Computed values

W2Mo2SeTe7 (space group P3m1); r²SCAN+rVV10; theoretical minimum direct energy gap 0.561 eV
triclinic CoRh3Sb4P4 (space group P1), in the CoRh3As4P4 lattice; DFT (r2SCAN); theoretical minimum direct energy gap 0.653 eV
tetragonal Ac2HfN2S2 (space group I4/mmm); DD-r²SCANH; theoretical minimum direct energy gap 2.157 eV
cubic NiZnC6N6 (space group Fm-3m); hybrid DFT (HSE06); theoretical minimum direct energy gap 5.226 eV; mh* (harmonic average over directions) 1.330 m0
CdSnSeTe, 2D form, -1% in-plane biaxial strain; MS2 (remark: doubtful: the gap is so narrow that the bands may be crossed or inverted); theoretical minimum direct energy gap 0.191 eV
triclinic C11H15CuCl2N2O2 (space group P1), at 4 gigapascals; HSE06+D3(BJ); theoretical minimum direct energy gap 1.533 eV
rhombohedral HfZr2S3Se3 (space group R3); vdW-DF-cx; theoretical minimum direct energy gap 1.184 eV
monoclinic C3Cl3N3 (space group C2/c), at 2 gigapascals; DD-r²SCANH; theoretical minimum direct energy gap 6.846 eV
orthorhombic Y3GaO6 (space group Cmc21), +2.4% [100] uniaxial strain; DD-r²SCANH; theoretical minimum direct energy gap 6.396 eV [measured: unstrained Y3GaO6 (Cmc21): band gap = 5.49 eV (powder, UV-visible absorption)]
triclinic C10H14O4Pt (space group P-1), at 2 gigapascals; rVV10; theoretical minimum direct energy gap 2.225 eV
urea (CH4N2O), at 6 gigapascals; rVV10; theoretical minimum direct energy gap 4.922 eV [measured: CH4N2O (P-421m) at ambient pressure: optical gap = 6.18 eV (optical data)]
trigonal PbCdSnTe3 (space group P3m1), (0001) biaxial strain, ε∥ = +3.6%, ε⊥ = 0; rSCAN; theoretical minimum direct energy gap 0.964 eV
monoclinic C28Cl14O6 (space group P21/c); HSEsol; theoretical minimum direct energy gap 1.356 eV
orthorhombic ordered AlP0.5As0.5 (space group Pmn21), -1.2% [010] uniaxial strain; DD-r²SCANH; theoretical minimum direct energy gap 2.487 eV
triclinic Na4Li4HfZrO8 (space group P-1); hybrid DFT (HSE06); theoretical minimum direct energy gap 5.006 eV
tetragonal ordered Cd0.25Hg0.75Te (space group I-42m), (100) in-plane biaxial strain of -2%; HISS+SOC; theoretical minimum direct energy gap 0.331 eV; strain energy 4.708 meV atom⁻¹; ⟨σ∥⟩ (tension positive) -1.070 GPa
orthorhombic zinc nitride (space group Fmmm), -3.6% [001] uniaxial strain; hybrid DFT (HSE06) (remark: doubtful); theoretical minimum direct energy gap 0.956 eV [measured: Zn3N2 (Ia-3): optical gap = 1.25 eV (film, optical transmission)]
monoclinic BaSrGeAs2 (space group P21), (001) in-plane biaxial strain of +1.5%; DFT (LDA); theoretical minimum direct energy gap 0.727 eV
trigonal ScInSe2 (space group P-3m1), in the ScInTe2 lattice; hybrid DFT (HSE06); theoretical minimum direct energy gap 2.027 eV
orthorhombic Ba2C3 (space group Pnnm); DD-PBE0; theoretical minimum direct energy gap 1.740 eV
C10H10O4Te2 (space group P-1), at 1.5 GPa; DD-r²SCANH; theoretical minimum direct energy gap 4.586 eV
PtN2 (space group Pa-3), +1% uniaxial strain along [001]; hybrid DFT (HSE06); theoretical minimum direct energy gap 2.788 eV; strain energy 2.306 meV atom⁻¹; uniaxial stress (tension positive) 8.005 GPa
tetragonal ordered Mg0.5Cd0.5Te (space group P-4m2); hybrid DFT (HSE06); theoretical minimum direct energy gap 2.301 eV; Hill-averaged shear modulus GH 14.05 GPa; Hill-averaged Young's modulus 37.55 GPa; stiffness matrix element C11 61.05 GPa; stiffness matrix element C12 21.85 GPa; stiffness matrix element C13 32.32 GPa
Sn (space group P43212); SCAN+rVV10 (remark: doubtful: the gap is so narrow that the bands may be crossed or inverted); theoretical minimum direct energy gap 0.034 eV [measured: Sn (α, Fd-3m): band gap = 0.0 eV (0 K)]
C22H10Cl4N2 (space group P-1), at 1 GPa; DD-RSH-CAM; theoretical minimum direct energy gap 2.959 eV
triclinic C9H11ClN2O (space group P-1), at 0.5 gigapascals; SCAN+rVV10; theoretical minimum direct energy gap 3.055 eV
C13H10N4Te5 (space group C2), +0.75% biaxial strain in the (010) plane; RS-DDH; theoretical minimum direct energy gap 2.640 eV
rhombohedral SrCu6F8 (space group R-3), (0001) in-plane biaxial strain of +0.75%; GW (G0W0 from PBEsol); theoretical minimum direct energy gap 1.444 eV
monoclinic Y2InGaAl3Sb7 (space group Cm); r²SCANh (remark: doubtful); theoretical minimum direct energy gap 0.602 eV
Ga2BN3 (space group Imm2), at 7.5 GPa; hybrid DFT (HSE06); theoretical minimum direct energy gap 4.320 eV; mh* (harmonic average over directions) 0.505 m0
tetragonal K2MgGeS4 (space group I-42m); hybrid DFT (HSE06); theoretical minimum direct energy gap 4.207 eV
C8H8I4 (space group P21/c), +3% uniaxial strain along [010]; DSH; theoretical minimum direct energy gap 4.676 eV